r²SCAN+rVV10 run on Cu8Al3 in C2/m finished: shear modulus = 47 GPa, Young's modulus (Y) = 129 GPa
r2SCAN meta-GGA run on LiNbO3-type LiUO3 finished: shear modulus = 59 GPa, Young's modulus (Y) = 147 GPa
r²SCAN+rVV10 run on La4BiTe3 in I4/mmm finished: shear modulus = 28 GPa, Young's modulus (Y) = 73 GPa
r2SCAN meta-GGA run on C15 TaV2 finished: shear modulus = 31 GPa, Young's modulus (Y) = 89 GPa; vs lab value: shear modulus 47.8 GPa (10 K, resonant ultrasound spectroscopy); TaV2 (alloy, Im-3m): Young's modulus 143.8 GPa (295 K, resonant ultrasound spectroscopy)
r2SCAN meta-GGA run on ZrNi4Zn in F-43m finished: shear modulus = 78 GPa, Young's modulus (Y) = 205 GPa
r2SCAN meta-GGA run on VMnB3 in Cmcm finished: shear modulus = 232 GPa, Young's modulus (Y) = 538 GPa
r2SCAN meta-GGA run on L12 Pt3Sn finished: shear modulus = 64 GPa, Young's modulus (Y) = 176 GPa
r2SCAN meta-GGA run on Zn17W18MoN36 in P-3m1 finished: shear modulus = 126 GPa, Young's modulus (Y) = 329 GPa
r2SCAN meta-GGA run on Tm2NpO6 in P42/mnm finished: shear modulus = 69 GPa, Young's modulus (Y) = 182 GPa
r2SCAN meta-GGA run on Sr2Pd12Ga7 in P-6 finished: shear modulus = 32 GPa, Young's modulus (Y) = 88 GPa
r2SCAN meta-GGA run on LaPdAs in P63/mmc finished: shear modulus = 42 GPa, Young's modulus (Y) = 111 GPa
r²SCAN+rVV10 run on Hg8Zn3FeTe12 in P1 finished: shear modulus = 16 GPa, Young's modulus (Y) = 43 GPa